L10 NbIr, point defect Bi_{Nb}, 1 of 16 replaced; r²SCAN; lattice constant a: 2.870 Å; lattice constant c: 3.889 Å; mean distance from the doped site to its 12 nearest neighbours: 2.902 Å; change in volume per atom: 1.140 %
Sc₂CoGa (space group Fm-3m); r²SCAN (remark: not the ground state); lattice constant a: 6.533 Å
Pt2Te3 (space group R-3c), Sb substituting for Pt, 1 in 12; r²SCAN; lattice constant a: 6.970 Å; lattice constant c: 18.43 Å; mean distance from the doped site to its 6 nearest neighbours: 3.008 Å; change in volume per atom: 3.094 %
BeZnSn2As4 (space group I-4), Ga substituting for Sn (site 1 of 2), 1 in 10; r²SCAN; lattice constant a: 5.709 Å; lattice constant c: 11.49 Å; mean distance from the doped site to its 4 nearest neighbours: 2.483 Å; change in volume per atom: -1.244 %
Ta₂S, point defect Cl_{S} in a sheet, 1 of 8 replaced; r²SCAN; lattice constant a: 3.305 Å; height between the outermost atoms: 8.026 Å; mean distance from the doped site to its 5 nearest neighbours: 3.070 Å; change in area per atom: -0.709 %
Ba₂Mn₃As₂O₂ (space group I4/mmm); GGA-PBEsol (remark: not the ground state); lattice constant a: 3.912 Å; lattice constant c: 20.38 Å; density: 6.616 g/cm³; mean distance to the nearest neighbour: 2.317 Å; shortest distance between two atoms: 1.956 Å [expt.: a = 4.248, c = 19.77 Å]
tetragonal ZnV₂O₄, point defect Cd_{V}, 1 of 8 replaced; r²SCAN (remark: not the ground state); lattice constant a: 6.019 Å; lattice constant c: 8.340 Å; mean distance from the doped site to its 6 nearest neighbours: 2.246 Å
Sc₅GeTe₅ (space group P-1); r²SCAN; lattice constant a: 5.811 Å; lattice constant b: 7.113 Å; lattice constant c: 8.187 Å
Y₃Ag₂Al (space group P4/mmm), point defect Zn_{Ag}, 1 of 8 replaced; r²SCAN; lattice constant a: 3.602 Å; lattice constant c: 10.94 Å; mean distance from the doped site to its 8 nearest neighbours: 3.112 Å; change in volume per atom: -0.334 %
PbCd4S3Se2 (space group C2/m), Zn substituting for Cd (next to 3 S and 3 Se), 1 in 12; HSE; lattice constant a: 13.27 Å; lattice constant b: 3.983 Å; lattice constant c: 9.811 Å; mean distance from the doped site to its 6 nearest neighbours: 2.769 Å; change in volume per atom: -0.190 %
Lu₂Te₃ (space group R-3); r²SCAN; lattice constant a: 7.436 Å; lattice constant c: 21.26 Å
Mg₃Ag₄Al (space group I4/mmm), point defect Au_{Mg} (14-fold site), 3.7% Au substitution; r²SCAN; lattice constant a: 4.599 Å; lattice constant c: 13.15 Å; mean distance from the doped site to its 14 nearest neighbours: 3.030 Å; change in volume per atom: -0.182 %
MgHgCdTe₃ (space group P3m1), point defect Cu_{Cd} (site 2 of 2), 16.7% Cu substitution; r²SCAN; lattice constant a: 4.590 Å; lattice constant c: 22.48 Å; mean distance from the doped site to its 4 nearest neighbours: 2.596 Å; change in volume per atom: -2.005 %
Mg₂AuAg (space group Fm-3m), point defect Li_{Mg}, 1 of 16 replaced; r²SCAN; lattice constant a: 6.543 Å; mean distance from the doped site to its 8 nearest neighbours: 2.802 Å; change in volume per atom: -0.778 %
RuCo₄Cu₉ (space group P-6m2); GGA-PBEsol; lattice constant a: 2.504 Å; lattice constant c: 29.16 Å
Rb₂PbSnF₆ (space group R3); GGA-PBEsol; lattice constant a: 6.807 Å; lattice constant c: 15.10 Å